Calculated properties

RPBE predicts that In2AlN3 (space group P3m1) has a calculated bandgap energy of 0.40 eV.
HSE06@PBE predicts that ZnSiO3 (space group R32) (+3.6% uniaxial strain along [0001]) has a calculated bandgap energy of 4.69 eV.
vdW-DF-cx predicts that hexagonal TaNbC2 (space group P-6) has a calculated bandgap energy of 0.00 eV.
DFT-PBEsol predicts that orthorhombic NbZrTi2Si4 (space group Pmmm) (+1.6% [001] uniaxial strain) has a calculated bandgap energy of 0.00 eV.
TPSS predicts that ilmenite-type sodium niobate (space group R-3) has a calculated bandgap energy of 4.25 eV. Experiment gives NaNbO3 (Pbcm) a band gap of 3.4 eV (approximate typical value).
DFT-HSE06 gives tetragonal Ga2Al3Sb5 (space group I-4m2) (pressure: 6 GPa) a calculated bandgap energy of 1.42 eV.
r2SCAN+rVV10 gives PbSiGe2 (space group P3m1) (+1.2% shear strain between [11-20] and [1-100]) a calculated bandgap energy of 0.00 eV.
DFT-PBE gives orthorhombic K2CuAs (space group Cmcm) (pressure: 1.5 GPa) a calculated bandgap energy of 1.16 eV.
DFT-PBEsol predicts that orthorhombic Au5Cl3Br2 (space group Immm) has a calculated bandgap energy of 0.00 eV.
B3LYP predicts that Cd3HgS2Se2 (space group Pmm2) (+1.5% biaxial strain in the (100) plane) has a calculated bandgap energy of 1.40 eV.
GW (G₀W₀@PBEsol) predicts that orthorhombic Ga2PAs (space group Pmn21) has a calculated bandgap energy of 1.78 eV. In the lab, Ga2PAs (alloy, F-43m) shows a band gap of 2.0 eV (300 K).
GW (G₀W₀@PBE) gives c-boron phosphide a calculated bandgap energy of 1.98 eV. When it is measured, the band gap is 2.0 eV (300 K).